In4SrBaP4 in P2/m, no. 10 was studied in PBEsol, where its V/N equals 27 Å3/atom.

Within PBEsol, Cd2ZnMgLi4As4 in I-42m, no. 121 is found to have a V/N of 19 Å3/atom.

Within LDA, MgGa2GeN4 in Amm2 is found to have a V/N of 11 Å3/atom.

Within PET-OMat-S (machine-learned potential), corundum-type V2O3 in R-3c, no. 167 is found to have a V/N of 11 Å3/atom. Measurements on it find a volume of 9.88 Å³/atom (diffraction).

Within r2SCAN, HgZnBeCdTe4 in I-4, no. 82 is found to have a V/N of 30 Å3/atom.

Within PBEsol, PbSr4S5 in I4/mmm, no. 139 is found to have a V/N of 26 Å3/atom.

Cd4MgS3Te2 in Cm was studied in SevenNet-0 (machine-learned potential), where its V/N equals 29 Å3/atom.

NiSrSi2 in P21/m, no. 11 was studied in SevenNet-0 (machine-learned potential), where its V/N equals 18 Å3/atom.